Relaxed structures from a DFT study of Bi on P's site in InP (F-43m)

They can include metastable forms and reference structures, such as a clean host or a free molecule. Learned potentials proposed many of the starting structures, and made any amorphous part.

A periodic cell (BiIn27P26, charge +1, net moment 1 μB), relaxed in DD-RSH-CAM:
54
Lattice="-8.8286 0 8.8286 0 8.8286 8.8286 -8.8286 8.8286 0" pbc="T T T"
In -5.884 2.945 2.94
In -0.133 3.146 3.079
In -5.74 8.698 3.089
P -4.41 4.407 4.415
P -7.369 7.323 4.438
P -10.302 10.271 4.421
In -2.941 2.956 5.884
In -11.769 5.887 5.884
In -5.88 5.892 5.881
In -8.808 8.831 5.904
In -5.881 11.763 5.906
P -7.389 4.445 7.319
P -4.405 7.346 7.35
P -13.233 10.271 7.35
P -10.303 7.361 7.352
P -7.351 10.296 7.369
P -10.298 13.234 7.356
In -5.748 3.146 8.688
In -0.139 8.701 8.681
In -8.824 5.919 8.829
In -2.936 5.893 8.822
In -11.751 8.832 8.846
In -5.877 8.823 8.821
In -8.825 11.774 8.829
In -2.961 11.763 8.826
In -5.889 14.701 8.834
P -10.332 4.444 10.265
P -13.216 7.324 10.285
P -7.354 7.367 10.3
Bi -16.181 10.267 10.3
P -10.285 10.297 10.303
P -4.423 10.295 10.297
P -7.355 13.232 10.3
P -13.204 13.273 10.333
P -10.32 16.152 10.313
In -11.772 5.892 11.773
In -5.886 5.919 11.769
In -8.834 8.823 11.777
In -2.958 8.832 11.752
In -11.75 11.762 11.773
In -8.82 14.702 11.764
P -10.304 7.346 13.249
P -7.357 10.296 13.229
P -10.298 13.244 13.242
P -13.234 16.19 13.248
P -13.21 10.314 13.273
P -16.149 13.273 13.281
In -8.831 5.893 14.717
In -11.769 8.837 14.714
In -5.902 8.832 14.694
In -8.828 11.763 14.692
P -10.327 10.316 16.155
P -13.239 13.245 16.185
P -16.167 16.15 16.16

A periodic cell (BiIn27P26), relaxed in DD-RSH-CAM with forces of up to 0.18 eV/Å left:
54
Lattice="-8.8286 0 8.8286 0 8.8286 8.8286 -8.8286 8.8286 0" pbc="T T T"
In -5.887 5.883 0.003
In -5.879 2.952 2.946
In -8.822 5.883 2.938
In -0.116 3.064 3.059
In -5.765 8.716 3.06
P -4.407 4.42 4.418
P -7.364 7.333 4.438
P -10.325 10.288 4.442
In -2.94 2.946 5.883
In -11.77 5.89 5.885
In -5.89 5.889 5.883
In -8.823 8.836 5.891
In -5.888 11.769 5.892
P -7.368 4.439 7.331
P -13.211 10.289 7.327
P -10.296 7.357 7.357
P -4.405 7.351 7.35
P -7.355 10.298 7.365
P -10.3 13.248 7.353
In -5.765 3.065 8.708
In -0.115 8.716 8.711
In -8.822 5.896 8.832
In -11.763 8.836 8.831
In -5.877 8.825 8.822
In -8.831 11.78 8.824
In -2.949 11.77 8.832
In -11.769 14.717 8.833
P -10.323 4.439 10.286
P -13.215 7.331 10.29
P -7.354 7.363 10.3
Bi -16.182 10.306 10.3
P -10.29 10.298 10.299
P -4.418 10.298 10.301
P -7.354 13.237 10.3
P -13.213 13.268 10.313
P -10.322 16.159 10.31
In -11.768 5.889 11.764
In -5.888 5.896 11.766
In -8.832 8.826 11.776
In -2.947 8.835 11.767
In -11.762 11.77 11.765
P -10.303 7.351 13.25
P -7.353 10.298 13.235
P -10.297 13.241 13.243
P -13.242 16.185 13.242
P -13.216 10.312 13.266
P -16.168 13.267 13.268
In -11.769 8.842 14.714
In -5.888 8.836 14.706
In -8.821 11.769 14.706
In -17.648 14.717 14.713
P -10.32 10.312 16.163
P -13.24 13.241 16.185
P -16.172 16.16 16.161

A periodic cell (BiIn27P26, charge -2), relaxed in DD-RSH-CAM:
54
Lattice="-8.8286 0 8.8286 0 8.8286 8.8286 -8.8286 8.8286 0" pbc="T T T"
In -5.898 2.974 2.929
In -5.063 7.923 3.741
P -4.438 4.452 4.384
P -10.346 10.345 4.408
P -7.486 7.313 4.5
In -2.982 2.989 5.846
In -5.901 0.023 5.879
In -5.958 5.859 5.929
In -8.895 8.855 5.871
P -10.315 7.356 7.337
P -13.25 10.347 7.313
P -7.395 10.337 7.33
P -10.331 13.299 7.323
P -7.367 4.343 7.408
P -4.462 7.39 7.352
In -8.845 5.872 8.806
In -2.963 5.962 8.811
In -11.777 8.861 8.757
In -5.922 8.864 8.809
In -8.854 11.833 8.801
In -17.59 8.921 8.896
In -14.718 11.73 8.889
P -13.132 7.297 10.157
P -10.234 4.332 10.283
P -7.383 7.373 10.274
P -10.322 10.339 10.263
P -4.434 10.321 10.281
P -13.239 13.303 10.258
P -7.372 13.285 10.286
P -10.311 16.219 10.274
Bi -15.697 9.883 10.785
In -11.71 5.843 11.691
In -8.848 8.861 11.738
In -11.807 11.823 11.747
In -5.905 5.901 11.751
In -2.952 8.851 11.755
In -17.592 11.722 11.774
In -8.869 14.749 11.775
P -10.306 7.386 13.196
P -7.374 10.32 13.222
P -13.271 10.398 13.208
P -10.314 13.236 13.229
P -16.223 13.301 13.246
P -13.258 16.199 13.228
In -8.84 5.962 14.693
In -11.815 8.88 14.672
In -14.735 11.818 14.675
In -8.86 11.771 14.721
In -11.79 14.713 14.698
P -10.291 10.259 16.19
P -13.256 13.231 16.172
P -16.208 16.218 16.178
In -11.762 11.766 17.623
In -14.71 14.745 17.617

A periodic cell (BiIn27P26, charge -1, net moment 1 μB), relaxed in DD-RSH-CAM:
54
Lattice="-8.8286 0 8.8286 0 8.8286 8.8286 -8.8286 8.8286 0" pbc="T T T"
In -8.831 11.783 2.996
In -5.349 8.249 3.466
P -4.43 4.438 4.393
P -10.343 10.32 4.424
P -7.452 7.28 4.508
In -8.837 2.949 5.888
In -2.966 2.976 5.862
In -5.913 5.859 5.919
In -8.877 8.842 5.882
P -10.309 7.346 7.345
P -4.434 7.379 7.343
P -13.232 10.322 7.313
P -7.386 10.316 7.339
P -10.32 13.279 7.334
P -7.358 4.377 7.387
In -8.834 5.879 8.818
In -2.953 5.933 8.817
In -17.647 8.837 8.837
In -11.77 8.845 8.776
In -5.906 8.85 8.809
In -14.664 11.788 8.822
In -8.85 11.807 8.804
P -13.135 7.272 10.196
P -10.26 4.371 10.294
P -7.372 7.37 10.284
P -10.315 10.317 10.27
P -4.429 10.311 10.286
P -13.226 13.292 10.283
P -7.372 13.263 10.284
P -10.319 16.195 10.289
Bi -15.852 10.021 10.631
In -11.727 5.852 11.738
In -8.846 8.85 11.75
In -11.782 11.799 11.747
In -5.898 5.902 11.758
In -2.953 8.845 11.76
In -5.897 11.793 11.757
In -8.859 14.724 11.763
P -10.312 7.376 13.221
P -7.368 10.312 13.226
P -10.308 13.235 13.235
P -13.252 16.194 13.233
P -13.193 10.373 13.287
P -16.199 13.29 13.258
In -8.836 5.933 14.702
In -5.895 8.846 14.703
In -11.758 8.864 14.725
In -14.736 11.796 14.701
In -11.785 14.713 14.7
P -10.277 10.293 16.204
P -13.248 13.232 16.176
P -16.194 16.195 16.167
In -11.765 11.775 17.645
In -14.721 14.722 17.625

A periodic cell (BiIn27P26, charge +2, net moment 2 μB), relaxed in DD-RSH-CAM:
54
Lattice="-8.8286 0 8.8286 0 8.8286 8.8286 -8.8286 8.8286 0" pbc="T T T"
In -5.884 2.945 2.939
In -8.805 5.87 2.934
In -2.948 5.891 2.95
In -0.201 3.143 3.124
In -5.683 8.697 3.147
P -4.413 4.408 4.413
P -7.37 7.335 4.436
P -10.323 10.251 4.444
In -2.94 2.969 5.884
In -11.768 5.892 5.886
In -5.877 5.889 5.881
In -0.008 5.889 5.887
In -8.807 8.831 5.92
In -2.942 8.808 5.884
In -5.883 11.764 5.928
P -7.398 4.435 7.323
P -13.211 10.252 7.329
P -4.413 7.344 7.361
P -10.3 7.354 7.354
P -7.352 10.296 7.375
P -10.291 13.236 7.362
In -5.702 3.143 8.623
In -0.207 8.702 8.612
In -8.821 5.923 8.832
In -2.936 5.89 8.816
In -11.735 8.833 8.846
In -5.883 8.826 8.828
In -8.82 11.772 8.833
In -2.986 11.768 8.828
In -5.892 14.699 8.845
P -10.331 4.436 10.255
P -13.22 7.337 10.282
P -7.355 7.365 10.299
Bi -16.17 10.25 10.313
P -10.279 10.296 10.301
P -4.428 10.296 10.298
P -7.352 13.229 10.3
P -13.215 13.252 10.342
P -10.309 16.167 10.326
In -5.893 5.92 11.763
In -8.826 8.827 11.77
In -2.977 8.835 11.757
In -11.725 11.764 11.773
P -10.294 7.344 13.239
P -7.355 10.297 13.225
P -10.296 13.26 13.239
P -13.237 16.177 13.244
P -13.186 10.338 13.296
P -16.143 13.252 13.268
In -5.897 8.833 14.675
In -8.825 11.768 14.667
P -10.353 10.344 16.129
P -13.243 13.259 16.186
P -16.158 16.165 16.17

A periodic cell (BiIn27P26, charge +2), relaxed in DD-RSH-CAM with forces of up to 0.16 eV/Å left:
54
Lattice="-8.8286 0 8.8286 0 8.8286 8.8286 -8.8286 8.8286 0" pbc="T T T"
In -2.949 5.893 2.958
In -0.142 3.182 3.088
In -5.724 8.703 3.107
P -4.412 4.386 4.413
P -7.363 7.314 4.446
P -10.289 10.259 4.407
In -2.94 2.956 5.885
In -11.769 5.893 5.884
In -5.867 5.892 5.879
In -0.015 5.889 5.89
In -8.799 8.831 5.908
In -2.942 8.826 5.883
In -5.879 11.765 5.912
P -7.392 4.444 7.314
P -10.306 7.366 7.349
P -4.408 7.342 7.356
P -13.248 10.258 7.364
P -7.347 10.294 7.372
P -10.296 13.212 7.359
In -5.739 3.182 8.68
In -0.156 8.704 8.661
In -8.828 5.923 8.825
In -2.933 5.89 8.811
In -5.879 8.822 8.826
In -8.817 11.771 8.837
In -2.967 11.766 8.821
In -5.891 14.711 8.834
In -11.747 8.832 8.856
P -10.339 4.444 10.262
P -13.211 7.317 10.291
P -7.354 7.354 10.3
Bi -16.177 10.271 10.307
P -10.283 10.294 10.306
P -4.423 10.295 10.293
P -7.353 13.238 10.301
P -13.2 13.271 10.338
P -10.328 16.141 10.307
In -2.961 8.831 11.742
In -5.882 5.923 11.772
In -8.829 8.822 11.774
In -11.743 11.764 11.775
In -5.89 11.771 11.764
In -8.819 14.711 11.763
P -10.3 7.342 13.245
P -7.36 10.295 13.23
P -10.298 13.25 13.241
P -13.231 16.194 13.249
P -13.201 10.318 13.283
P -16.146 13.272 13.284
In -5.911 8.83 14.69
In -8.832 11.766 14.685
P -10.339 10.316 16.142
P -13.24 13.25 16.185
P -16.176 16.138 16.15
